Calculated properties

According to SOGGA, IrRh2Co2Cu3 (Fmmm, no. 69) has a net magnetic moment of 0.6 μB per atom. At the HSE06 level, zinc antimonate (C2/m, no. 12) (external pressure of 15 GPa) shows a longest distance from Zn to its first shell of neighbours of 1.904 Å and a change in volume of -10.22 %. According to GGA-PBEsol, ordered Hg0.5Cd0.5S (R3m, no. 160) (at the lattice parameters of HgZnS2) has a calculated smallest direct gap of 0.273 eV. According to GGA-PBEsol, Ag7Cu (P4/mmm, no. 123) (-1% (110) biaxial strain) has a density of states within about 0.2 eV of the Fermi level of 0.273 states/eV per atom, an energy relative to the unstrained cell of 1.526 meV/atom and a mean in-plane stress, positive in tension of -1.508 GPa. When NaInS2 (rhombohedral layered, R-3m) is measured, the highest zone-centre phonon is 293 cm⁻¹ (film, 300 K, Raman). At the GGA-PBEsol level, NaInS2 (R-3m) (remark: without LO-TO splitting) shows a highest zone-center phonon frequency of 284 cm⁻¹. According to GGA-PBEsol, In5AuAlN7 (R3m, no. 160) (at the lattice parameters of In5GaAlN7) has a density of states within about 0.4 eV of the Fermi level of 0.190 states/eV per atom. According to MACE-MPA-0 (machine-learned potential), strontium squarate (I4_1/amd, no. 141) has a lowest optical phonon at the zone centre (negative if imaginary) of 82.21 cm⁻¹. According to GW (G₀W₀@PBE), C12O12Ru4S4 (I-43m, no. 217) has a calculated smallest direct gap of 4.339 eV. According to PET-OMat-S (machine-learned potential), MnNiSn (F-43m, no. 216) (remark: without LO-TO splitting) has a highest zone-center phonon frequency of 222 cm⁻¹. According to r²SCAN, MgSnBr6 (R-3) has a volume of 29 Å³ per atom. According to PBEsol+DMFT, Ni8CuAu3 (P-6m2) (at 6 GPa) has a largest lasting moment of a d shell in the paramagnet of 0.410 μB, a largest instantaneous moment of a d shell of 1.030 μB and a mass enhancement of the quasiparticles of 2.496. At the r2SCAN+D3(BJ) level, C6H2F4O2 (P2_1/c, no. 14) (remark: doubtful) shows a lattice constant b of 4.713 Å, a lattice constant c of 9.973 Å, a shortest distance from F to its first shell of neighbours of 1.338 Å and a longest distance from F to its first shell of neighbours of 1.340 Å. Experiment gives HfSiSe (P4/nmm) a = 3.63, c = 8.32 Å (tetragonal) and a density of 8.65 g/cm³ (tetragonal, X-ray density). According to r²SCAN, hafnium silicon selenide (P4/nmm, no. 129) has a lattice constant a of 3.605 Å, a lattice constant c of 8.332 Å, a density of 8.759 g/cm³, a mean distance to the nearest neighbour of 2.679 Å, a shortest distance from Si to its first shell of neighbours of 2.549 Å and a longest distance from Si to its first shell of neighbours of 2.775 Å. At the EAM (force field) level, FePtPdNi (I-4m2) shows a volume of 13 Å³ per atom. At the PBE0@PBE level, Ba3SrNb2O9 (P6_3/mmc, no. 194) (+1% (0001) biaxial strain) shows a calculated band gap of 6.0 eV. At the HSE06 level, Sc2S2Se (Immm, no. 71) (+3% [001]/[100] shear strain) shows a mean electron effective mass of 0.45 electron masses. At the r²SCAN level, InBPSb (P3m1, no. 156) (ε_[1-100] = -2.4%, uniaxial) shows a volume of 22 Å³ per atom. According to GGA-PBEsol, GdSH (P-6m2, no. 187) has a hole mass (harmonic mean over directions) of 0.153 m_e and a largest spin moment on one atom of 6.802 μB. At the r2SCAN+D3(BJ) level, W3MoS8 (Imm2) shows a volume of 18 Å³ per atom. At the PET-OMat-S (machine-learned potential) level, Y3Au2Pd3 (P-62m, no. 189) shows a lowest optical phonon at the zone centre (negative if imaginary) of 49.35 cm⁻¹. At the TASK level, ScMn6Al2Ge4 (P-6m2, no. 187) (magnetic ordering: ferromagnetic) shows a net magnetic moment of 1.1 μB per atom. According to HSE06, Fe2RuB3 (R32, no. 155) has a volume of 9 Å³ per atom. Measurements on unstrained NaSn2As2 (trigonal layered, SnAs bilayers, R-3m) find a = 4.004, c = 27.594 Å (hexagonal setting, powder XRD). According to GGA-PBEsol, NaSn2As2 (R-3m, no. 166) (ε_[1-100] = -0.75%, uniaxial) has a lattice constant a of 3.984 Å, a lattice constant c of 27.56 Å, a density of 5.366 g/cm³, a mean distance to the nearest neighbour of 2.757 Å, a shortest distance from Sn to its first shell of neighbours of 2.679 Å and a longest distance from Sn to its first shell of neighbours of 2.685 Å. At the HSE06 level, MnPtO4 (C2/m, no. 12) shows a net magnetic moment of 0.5 μB per atom. At the rVV10 level, C12H14N4O2 (P2_1/c, no. 14) (external pressure of 3 GPa) (remark: doubtful) shows a hole mass (harmonic mean over directions) of 6.275 m_e. Measurements on unstrained TiRu2Si (Fm-3m) find a band gap of 0.24 eV (polycrystal). According to HSE06, full-Heusler TiRu2Si (ε_[110] = -0.5%, uniaxial) has a calculated band gap of 0.7 eV. According to OFR2, MoPt7 (I4/mmm, no. 139) (remark: doubtful: it includes the strain energy of another functional's geometry) has a formation energy of -0.2 eV per atom. According to LDA, Ta2TiNb3C6 (P3m1, no. 156) has a density of states within about 0.4 eV of the Fermi level of 0.462 states/eV per atom. At the PET-OMAD-S+D3(BJ) (machine-learned potential) level, rhombohedral moly disulfide (+4.5% [1-100]/[0001] shear strain) shows an energy relative to the unstrained cell of 3.468 meV/atom and a shear stress of 1.634 GPa. According to r²SCAN, In2PbZrO6 (R3, no. 146) has a volume of 14 Å³ per atom. At the rSCAN level, MnCoFe2 (P4/mmm) (+1.5% uniaxial strain along [001]) shows a net magnetic moment of 2.0 μB per atom. At the PET-MAD-S 1.6 (machine-learned potential) level, guanajuatite (dibismuth triselenide) (+1.5% [010]/[001] shear strain) shows an energy relative to the unstrained cell of 0.389 meV/atom and a shear stress of 0.268 GPa.